compound, symmetry, case, method, remark, result, expt.
Nb5Ge3, "I4/mcm, no. 140", (001) in-plane biaxial strain of -1%, r2SCAN, -, a-axis lattice constant 6.616 Å; unit cell dimension c 12.12 Å; density 8.546 g cm⁻³; average distance from each atom to its closest neighbor 2.616 Å; shortest center-to-vertex distance in the Nb coordination polyhedron 2.577 Å; distance from Nb to its farthest first-shell neighbor 3.205 Å, "unstrained Nb5Ge3 (W5Si3 type, I4/mcm): a = 10.14, c = 5.15 Å, density 8.55 g/cm³ (X-ray density)"
PbTiO3, R3m, -, PBE, doubtful, unit cell dimension c 7.041 Å, -
Pb2Nb, "P6_222, no. 180", -, PBE, -, bulk modulus B0 84 GPa, -
carbon, "R-3m, no. 166", under uniaxial strain of +1% in the [11-20] direction, PBE+rVV10L, -, cell volume per atom 9 Å3/atom, "unstrained C (Fd-3m): volume 5.67 Å³/atom (303 K, diffraction)"
zinc sulfide, "P6_3mc, no. 186", -, PBEsol, -, a-axis lattice constant 3.786 Å; unit cell dimension c 43.30 Å; density 4.214 g cm⁻³; average distance from each atom to its closest neighbor 2.319 Å; shortest center-to-vertex distance in the Zn coordination polyhedron 2.318 Å; distance from Zn to its farthest first-shell neighbor 2.323 Å, ZnS (phase not stated): density 4.079 g/cm³ (300 K)
Nb3CN2, Pmmn, -, r2SCAN, -, D(E) averaged from about 0.4 eV below to about 0.4 eV above EF 0.443 states/eV per atom, -
tantalum pentoxide, "Cmmm, no. 65", (100) in-plane biaxial strain of +2%, PBE, -, theoretical smallest direct gap 2.665 eV, "unstrained Ta2O5 (Amm2): band gap 4.0 eV (powder, diffuse reflectance)"
AlB3N4, "Imm2, no. 44", -, PBE+D3(BJ), -, cell volume per atom 10 Å3/atom, -
scandium niobate, "Cmmm, no. 65", -, PBE, -, me* 0.86 m_0, -
La2O2Se, P-3m1, +1% biaxial strain in the (10-10) plane, PBEsol, -, unit cell dimension c 7.164 Å; density 6.351 g cm⁻³; average distance from each atom to its closest neighbor 2.543 Å; shortest center-to-vertex distance in the Se coordination polyhedron 3.107 Å; distance from Se to its farthest first-shell neighbor 3.126 Å; ε⊥ (normal to the (10-10) plane) -0.887 %, "unstrained La2O2Se (hexagonal La2O3 type, P-3m1): a = 4.07, c = 7.124 Å"
CuCo, "R-3m, no. 166", -, MACE-MPA-0 (machine-learned potential), -, Debye temperature (elastic) 434.8 K, -
PtCoLiO4, "Imma, no. 74", -, PBE+U, -, a-axis lattice constant 5.741 Å; cell parameter along the b axis 6.133 Å; unit cell dimension c 8.396 Å, -
MoWS2Se2, "P-6m2, no. 187", under uniaxial strain of +0.75% in the [1-100] direction, LDA, doubtful, me* 0.50 m_0, -
TiZrSn2O6, "Amm2, no. 38", "+1.5% (001) biaxial strain, out-of-plane dimension fixed", SevenNet-0 (machine-learned potential), -, strain energy Es 4.745 meV atom⁻¹; mean in-plane stress (negative in compression) 3.425 GPa, -
Si3As4, P-43m, -, PBE0, -, theoretical smallest direct gap 1.718 eV, -
tetragonal perovskite VPbO3, -, ferromagnetic (110) sheets with alternating magnetization, PBE, -, maximum local spin moment 1.039 μB, -
Rb2PtS2, Immm, -3.6% uniaxial strain along [100], PBE, -, direction-averaged hole mass mh (harmonic mean) 1.418 m_0; strain energy Es 12.02 meV atom⁻¹; axial stress under uniaxial loading (tensile positive) -3.864 GPa, -
Ru2FeSrO6, "Fm-3m, no. 225", -, PET-OMat-S (machine-learned potential), -, bulk modulus B0 163 GPa, -
ZnNi4Zr, "F-43m, no. 216", under uniaxial strain of +0.8% in the [001] direction, PBEsol, -, cell volume per atom 12 Å3/atom, -
Al2V3Ti3C4, "P3m1, no. 156", -, r2SCAN, -, D(E) averaged from about 0.4 eV below to about 0.4 eV above EF 0.414 states/eV per atom, -
Cr11Mn4Ge5, R-3m, -, PBE, -, ΔEf 0.1 eV per atom, -
In2SeS, R3m, -, PBE+D3, -, me* 0.11 m_0, -
AlZn2Cu3, "P4/mmm, no. 123", -, PBE, -, cell volume per atom 13 Å3/atom, -
Cr4Fe3CaO12, "Im-3, no. 204", -, PBE+U, -, cell volume per atom 10 Å3/atom, -